Task: estimate the HSEsol result for the (100) face of TiSiO₄ in Cmmm (12.6 Å film).
Answer: calculated E_gap 2.86 eV

Q: What does r²SCAN+rVV10 give for a two-dimensional (2D) nanosheet of 2H-MoTe₂ (2 layers)?
A: The EA is 3.93 eV.
In the lab, MoTe2 (P63/mmc) shows an electron affinity of 4.14 eV (film, 5.6 nm, UPS valence edge combined with the Tauc gap).

Task: estimate the GGA-PBEsol result for a neutral N interstitial in GaAl₅N₃As₃ in P3m1 (48-atom cell, from the pure elements).
Answer: E_f 1.97 eV

Task: estimate the r²SCAN+rVV10 result for the (110) face of CuAu-type NaBi (7.2 Å film) (remark: doubtful: it includes the strain energy of another functional's geometry).
Answer: surface energy σ 0.54 J/m²

Q: What does PET-MAD-S 1.6 (machine-learned potential) give for Sn₂SiGe₃ in P3m1?
A: The heat of formation is 0.07 eV atom⁻¹.

Task: estimate the GGA-PBE result for InGaAsP in Pmn21.
Answer: calculated E_gap 0.54 eV

Task: estimate the PBEsol+D3(BJ) result for a two-dimensional (2D) nanosheet of LuTlAsCl in R3m (4 layers) (remark: doubtful: the gap is so narrow that the bands may be crossed or inverted).
Answer: calculated direct band gap 0.667 eV

Task: estimate the PET-MAD-S 1.6+D3(BJ) (machine-learned potential) result for the (112̄0) face of Al₄As₃Sb in R3m (8.3 Å film).
Answer: surface energy σ 0.86 J/m²

Q: What does GFN1-xTB (tight binding) give for SiSn in P6̄m2?
A: The atomic volume is 27.3 Å³ per atom.

Task: estimate the GGA-PBE result for Mg₂ZnCdW₄O₁₆ in C2.
Answer: directionally averaged hole effective mass (harmonic mean) 2.264 m_0

Task: estimate the r²SCAN result for the (110) surface of AlN in F-43m (9.3 Å film).
Answer: surface energy σ 2.54 J/m²

Q: What does HSE06@PBE give for the (11-20) surface of SnGeSeTe in R3m (4.2 Å film)?
A: The calculated E_gap is 1.53 eV.

Q: What does revPBE give for TaNbO₅ in C2/m?
A: The calculated width of the largest electronic gap close to EF is 1.874 eV and the calculated gap between the highest occupied and lowest unoccupied levels is 1.874 eV.

Task: estimate the GGA-PBE result for neutral antisite In on the Al sublattice (site 1 of 2) in In₂GaAl₂Sb₅ in Cm (30-atom cell).
Answer: calculated gap between the highest occupied and lowest unoccupied levels 0.000 eV

Task: estimate the r²SCAN result for the (100) face of polar orthorhombic ZrO₂ (7.8 Å film) (remark: doubtful: it includes the strain energy of another functional's geometry).
Answer: surface energy σ 1.41 J/m²
In the lab, ZrO2 (phase not stated) shows a mean surface energy of 0.6 J/m².

Task: estimate the PW91 result for the (010) face of In₃PAs₂ in Imm2 (19.2 Å film).
Answer: EA 4.24 eV

Task: estimate the GGA-PBEsol result for neutral antisite Ga on the Sr sublattice in SrLaGaO₄ in Imm2 (under -1.5% of biaxial strain in the (100) plane, 35-atom cell, from the pure elements).
Answer: E_f 4.71 eV

Q: What does GGA-PBE give for a neutral Ge vacancy (site 6 of 15) in Ge15Si in P3m1 (48-atom cell)?
A: The average outward movement of the atoms coordinating the defect site is -0.328 Å and the max. displacement of host atoms is 0.351 Å.

Task: estimate the RPBE+U result for Zn3Tl3AlGa2O12 in Cm (remark: doubtful: it includes the strain energy of another functional's geometry).
Answer: ΔH_mix relative to ZnTlGaO₄ (R3m) and ZnTlAlO₄ (R3m) -1.711 meV/atom

Q: What does GGA-PBE give for Sc₃InN₄ in P4/mmm?
A: The calculated direct band gap is 0.302 eV.

Q: What does DFT-LDA give for cubic CdS in F4̄3m (remark: doubtful: it includes the strain energy of another functional's geometry)?
A: The heat of formation is -0.65 eV atom⁻¹.
Experimentally, CdS (F-43m) has a formation enthalpy of -147.6 kJ/mol (powder, 298 K, oxide melt drop solution calorimetry).

Q: What does DFT-LDA give for a two-dimensional (2D) nanosheet of TaMoSe₂S₂ in Cm (2 layers)?
A: The near-Fermi-level density of states (DOS, window half-width ≈ 0.2 eV) is 0.532 states/eV per atom.

Q: What does DFT-LDA give for Cu substituting for Ni (site 1 of 2) in Li3Ti2Ni2O8 in C2/m (1 in 4)?
A: The lattice parameter along the a axis is 9.802 Å, the b is 5.775 Å, the c is 5.774 Å, the ⟨d⟩ from the doped site to its 6 NNs is 2.054 Å and the volumetric strain based on volume per atom is 0.644 %.

Q: What does GGA-PBEsol give for the (0001) face of Mn₃Ir in P6₃/mmc (4.0 Å film) (remark: doubtful)?
A: The workfunction is 5.17 eV.

Q: What does r²SCAN give for a two-dimensional (2D) nanosheet of Sn₂PtS₃Se₃ in Cm (1 layer) (remark: doubtful)?
A: The E_vac − E_VBM is 6.03 eV.

Q: What does GGA-PBEsol give for Sc₂Ti₂O₇ in C2/m?
A: The total (electronic + ionic) dielectric constant is 15.9.

Q: What does GGA-PBE give for the (100) face of TiSnAs₂Te₂ in Imm2 (7.3 Å film)?
A: The mean distance to the closest neighbouring atom is 2.673 Å, the separation of the film's two opposite outermost atomic planes is 7.024 Å and the min. internuclear distance is 2.439 Å.

Q: What does GGA-PBEsol give for the (110) face of Sc₄AlN₅ in I4/m (4.9 Å film)?
A: The E_vac − E_VBM is 3.45 eV.

Task: estimate the rev-vdW-DF2 result for a neutral Ti-on-Mo antisite (site 1 of 2) in WTiMo2Te8 in Pmm2 (24-atom cell).
Answer: average outward movement of the atoms coordinating the defect site 0.010 Å and max. displacement of host atoms 0.103 Å

Q: What does GGA-PBE give for B substituting for C (site 1 of 2) in HfMoC in P31m (1 in 9)?
A: The near-Fermi-level density of states (DOS, window half-width ≈ 0.4 eV) is 0.541 states/eV per atom.

Task: estimate the GGA-PBE result for a Cl-for-O substitution (site 3 of 3) in beta-Li₃AsO₄ (1 in 16) (remark: doubtful: it includes the strain energy of another functional's geometry).
Answer: ΔE_sub 3.21 eV

Q: What does DFT-LDA give for Mo3S4Se2 in Cm (remark: doubtful)?
A: The conduction-band effective mass is 0.59 m_0.